When CsNaMg2P2 [P4mm] is calculated with DFT-HSE06, the volume is 27.1 Å³ per atom.
We ran DFT-HSE06 on Rh$_{4}$Cu$_{2}$In$_{2}$BC [I4/mmm] (strained +6.75% in shear between [110] and [001]) and found that its theoretical band gap is 0.00 eV.
When CuScSeTe [R3m] is calculated with DFT-HSE06, the theoretical band gap is 0.79 eV.
We ran DFT-r2SCAN on β-FeSi$_{2}$ (under biaxial strain of -1.5% in the (100) plane) and found that its theoretical band gap is 0.98 eV. When unstrained FeSi2 (Cmce) is measured, the band gap is 0.87 eV (direct, optical absorption).
When ScSb [P6$_{3}$/mmc] (starting from the wurtzite structure) is calculated with SevenNet-0 (machine-learned potential), the volume is 32.5 Å³ per atom. Experiment gives ScSb (Fm-3m) a volume of 25.14 Å³/atom (diffraction).
When NiAl [R-3m] is calculated with optB88-vdW, the density of states within about 0.2 eV of the Fermi level is 0.386 states/eV per atom, the mean Fermi velocity is 6.510 10⁵ m/s, the shear modulus (Hill average) is 57.12 GPa, the Young's modulus (Hill average) is 151.0 GPa, the elastic constant C11 is 206.6 GPa and the elastic constant C12 is 99.54 GPa. In the lab, NiAl (Pm-3m) shows a shear modulus of 76 GPa and a Young's modulus of 188 GPa.
When IrAlO$_{4}$ [I4$_{1}$md] (at 2.5 gigapascals) is calculated with DFT-PBEsol, the reflectance at 589 nm is 24.77 %, the refractive index at 589 nm is 2.264, the extinction coefficient at 589 nm is 1.176, the refractive index at 193 nm is 2.450 and the extinction coefficient at 193 nm is 0.968.
We ran AM05 on ordered SrMg$_{0.25}$Zn$_{0.75}$ [I4$_{1}$/amd] and found that its density of states within about 0.4 eV of the Fermi level is 0.711 states/eV per atom.
We ran HSEsol on AlMo$_{5}$ [Cmmm] and found that its volume is 15.0 Å³ per atom.
When W$_{4}$Cr$_{9}$ [R-3m] (under biaxial strain of -2.4% in the (0001) plane) is calculated with DFT-r2SCAN, the density of states within about 0.4 eV of the Fermi level is 1.002 states/eV per atom and the mean in-plane stress, positive in tension is -14.03 GPa.
When PbSiGe$_{2}$ [Pmm2] is calculated with TASK, the theoretical band gap is 0.00 eV.
We ran DFT-r2SCAN on Tl$_{3}$SeO$_{4}$F [I4/mcm] and found that its volume is 18.7 Å³ per atom.
When ordered In$_{0.75}$Ga$_{0.25}$Se [R3m] is calculated with PET-MAD-S 1.6+D3(BJ) (machine-learned potential), the elastic constant C44 is 9.98 GPa and the Poisson's ratio (Hill average) is 0.266.
We ran DFT-HSE06 on Zn$_{7}$STe$_{6}$ [I-4m2] and found that its theoretical band gap is 2.11 eV.
When Pd$_{2}$CuSn [Pmma] is calculated with PET-MAD-S 1.6 (machine-learned potential), the formation energy is -0.33 eV per atom.
We ran evGW0@r2SCAN on Al$_{2}$GeSe [I-42d] (at 4 gigapascals) and found that its theoretical smallest direct gap is 2.055 eV.